Measurements on YbOCl (layered trigonal R-3m) find a saturation moment per atom of 0.5667 μB (single crystal, in a saturating field, in the basal plane, 1.8 K, vibrating sample magnetometry). ytterbium oxide chloride (P213, #198) was studied in r2SCAN+rVV10, where its largest atomic moment equals 0.92 μB, its magnetisation equals 0.23 T and its lead of parallel spins over the best other order equals 1 meV per magnetic atom.
MgNiCo3O8 (R3m) was studied in r2SCAN+U, where its largest atomic moment equals 1.50 μB, its magnetisation equals 0.09 T and its lead of parallel spins over the best other order equals -78 meV per magnetic atom.
Ir2 Mn1 Rh1 Si2 (Pmn21, #31) was studied in DFT (r2SCAN), where its largest atomic moment equals 3.78 μB, its magnetisation equals 0.58 T, its size of the spin polarisation at Fermi level equals 48 % and its lead of parallel spins over the best other order equals 29.9 meV per magnetic atom.
F6 Na1 Pd1 (R-3, #148) was studied in r2SCAN+rVV10, where its largest atomic moment equals 0.36 μB, its magnetisation equals 0.11 T, its size of the spin polarisation at Fermi level equals 100 % and its lead of parallel spins over the best other order equals 18 meV per magnetic atom.
When NpAs2 (P4/nmm) is measured, the ordered moment is 1.45 μB (ZrSiS type, for Np). Within DFT-PBE, neptunium diarsenide (P4/nmm, #129) is found to have a largest atomic moment of 3.06 μB, a magnetisation of 0.00 T, a size of the spin polarisation at Fermi level of 0.0 % and a lead of parallel spins over the best other order of -7 meV per magnetic atom.
Within r2SCAN+rVV10, RbRu2O4F3 (C2) is found to have a largest atomic moment of 1.11 μB, a magnetisation of 0.00 T and a lead of parallel spins over the best other order of -230 meV per magnetic atom.
In experiments on Pb2FeTaO6 (alloy, R3m), the ordered moment is 3.08 μB (for Fe, 10 K, neutron powder diffraction). Within r2SCAN+U, lead ferrotantalate (C2/m, #12) is found to have a largest atomic moment of 3.76 μB, a magnetisation of 0.00 T and a lead of parallel spins over the best other order of -73 meV per magnetic atom.
F4 Na2 V1 (Cmmm, #65) was studied in r2SCAN+U, where its largest atomic moment equals 2.25 μB, its magnetisation equals 0.00 T and its lead of parallel spins over the best other order equals -5 meV per magnetic atom.
Within DFT (r2SCAN), Ni4 Pd1 Y1 (F-43m, #216) is found to have a largest atomic moment of 0.54 μB, a magnetisation of 0.28 T, a size of the spin polarisation at Fermi level of 55 % and a lead of parallel spins over the best other order of 13 meV per magnetic atom.
Experiment gives CeSi (orthorhombic FeB-type, Pnma) a saturation moment per atom of 0.875 μB (single crystal). Within DFT (r2SCAN), cerium monosilicide (P4/mmm, #123) is found to have a largest atomic moment of 0.83 μB, a magnetisation of 0.00 T, a size of the spin polarisation at Fermi level of 0.0 % and a lead of parallel spins over the best other order of -28.7 meV per magnetic atom.
Ag1 F6 Fe1 Rb1 (Pmmm, #47) was studied in r2SCAN+U, where its largest atomic moment equals 4.02 μB, its magnetisation equals 0.00 T, its size of the spin polarisation at Fermi level equals 0.0 % and its lead of parallel spins over the best other order equals -83 meV per magnetic atom.
Within DFT (r2SCAN), Ba2Fe2O3S2 (R-3c) is found to have a largest atomic moment of 3.44 μB, a magnetisation of 0.00 T and a lead of parallel spins over the best other order of -328 meV per magnetic atom.
Within r2SCAN+rVV10, Al1 F6 K1 Ni1 (C2/m, #12) is found to have a largest atomic moment of 1.72 μB, a magnetisation of 0.00 T and a lead of parallel spins over the best other order of -1 meV per magnetic atom.
Within DFT (r2SCAN), Fe1 Mn1 O4 Y1 (P2/m, #10) is found to have a largest atomic moment of 3.81 μB, a magnetisation of 0.00 T and a lead of parallel spins over the best other order of -192 meV per magnetic atom.
Within DFT (r2SCAN), Cr1 Cs1 Mo2 O8 (P-3m1, #164) is found to have a largest atomic moment of 2.32 μB, a magnetisation of 0.00 T and a lead of parallel spins over the best other order of -5 meV per magnetic atom.
Experimentally, ZnFe2O4 (Fd-3m) has an ordered moment of 3 μB (single crystal, for Fe, 6 K, single-crystal neutron diffraction). Experimentally, ZnFe2O4 (spinel, Fd-3m) has a saturation magnetisation of 0.319 T (film, nanostructure, sputtered, annealed 200 C in air, nanocrystalline, cation-disordered, field in plane). Within r2SCAN+U, zinc iron oxide (R3m, #160) is found to have a largest atomic moment of 3.97 μB, a magnetisation of 0.78 T and a lead of parallel spins over the best other order of -127 meV per magnetic atom.
Mn1 Ni1 O5 V1 (C2/c, #15) was studied in r2SCAN+U, where its largest atomic moment equals 3.38 μB, its magnetisation equals 0.25 T and its lead of parallel spins over the best other order equals -7.7 meV per magnetic atom.
Measurements on LiNiPO4 (Pnma) find an ordered moment of 2.2 μB (for Ni, give or take 0.2, at 5 K, by neutron diffraction, on a single crystal). Within r2SCAN+U, lithium nickel phosphate (Imma, #74) is found to have a largest atomic moment of 1.71 μB, a magnetisation of 0.00 T and a lead of parallel spins over the best other order of -10 meV per magnetic atom.
Within DFT (r2SCAN), Co4 Sn2 Ta1 Y1 (I41/amd, #141) is found to have a largest atomic moment of 1.22 μB, a magnetisation of 0.38 T, a size of the spin polarisation at Fermi level of 100 % and a lead of parallel spins over the best other order of 106 meV per magnetic atom.
Within DFT (r2SCAN), B2 Fe2 Mn3 (Amm2, #38) is found to have a largest atomic moment of 3.23 μB, a magnetisation of 0.35 T, a size of the spin polarisation at Fermi level of 30 % and a lead of parallel spins over the best other order of -33 meV per magnetic atom.
Experimentally, CrTe (NiAs type, P63/mmc) has an ordered moment of 2.45 μB (for Cr). Experimentally, CrTe (hexagonal pyrrhotite structure, P63/mmc) has a saturation magnetisation of 0.31 T (298 K). Within DFT (r2SCAN), zinc-blende chromium(II) telluride is found to have a largest atomic moment of 3.74 μB, a magnetisation of 0.77 T, a size of the spin polarisation at Fermi level of 100 % and a lead of parallel spins over the best other order of 206 meV per magnetic atom.
Within DFT (r2SCAN), La5 Pt1 Si4 (Cmcm, #63) is found to have a largest atomic moment of 0.16 μB, a magnetisation of 0.02 T and a size of the spin polarisation at Fermi level of 6 %.
Measurements on Co1 O4 V2 (cubic spinel, Fd-3m) find an ordered moment of 2.89 μB (for Co, 5 K, neutron powder diffraction). Measurements on Co1 O4 V2 (spinel, Fd-3m) find a saturation moment per atom of 0.171 μB. Co1 O4 V2 (I41/amd, #141) was studied in r2SCAN+U+rVV10, where its largest atomic moment equals 2.46 μB, its magnetisation equals 0.16 T and its lead of parallel spins over the best other order equals -57 meV per magnetic atom.
Within DFT (LDA), Mn1 O2 Zn1 (I-42d, #122) is found to have a largest atomic moment of 3.51 μB, a magnetisation of 0.00 T, a size of the spin polarisation at Fermi level of 0.0 % and a lead of parallel spins over the best other order of -334 meV per magnetic atom.
La1 O6 Pd3 (C2/m, #12) was studied in DFT (r2SCAN), where its largest atomic moment equals 0.56 μB, its magnetisation equals 0.00 T and its lead of parallel spins over the best other order equals -6 meV per magnetic atom.
Within DFT (r2SCAN), Mn2RuPd9 (P-3m1) is found to have a largest atomic moment of 4.22 μB, a magnetisation of 0.89 T, a size of the spin polarisation at Fermi level of 52 % and a lead of parallel spins over the best other order of 43 meV per magnetic atom.
Within DFT (r2SCAN), Ba2 Mn1 O6 Ti1 (R-3m, #166) is found to have a largest atomic moment of 2.51 μB, a magnetisation of 0.00 T and a lead of parallel spins over the best other order of -11 meV per magnetic atom.
Ir1 N1 P1 U1 (P4/nmm, #129) was studied in DFT (r2SCAN) (remark: the magnetic order is undecided), where its largest atomic moment equals 1.45 μB, its magnetisation equals 0.00 T, its size of the spin polarisation at Fermi level equals 0.0 % and its lead of parallel spins over the best other order equals -1 meV per magnetic atom.
Within DFT (r2SCAN), Co1 Ni2 Y1 (R-3m, #166) is found to have a largest atomic moment of 1.80 μB, a magnetisation of 0.41 T, a size of the spin polarisation at Fermi level of 51 % and a lead of parallel spins over the best other order of 38 meV per magnetic atom.
LiV2F6 (P42/mnm) was studied in DFT-PBE, where its largest atomic moment equals 1.89 μB, its magnetisation equals 0.56 T, its size of the spin polarisation at Fermi level equals 100 % and its lead of parallel spins over the best other order equals 7 meV per magnetic atom.
Within DFT (r2SCAN), B4 Ce1 Os4 (P42/n, #86) is found to have a largest atomic moment of 0.48 μB, a magnetisation of 0.00 T and a lead of parallel spins over the best other order of -8 meV per magnetic atom.
Within DFT (r2SCAN), Be3 Co2 Gd1 (P6/mmm, #191) is found to have a largest atomic moment of 7.12 μB, a magnetisation of 0.00 T, a size of the spin polarisation at Fermi level of 0.0 % and a lead of parallel spins over the best other order of -21 meV per magnetic atom.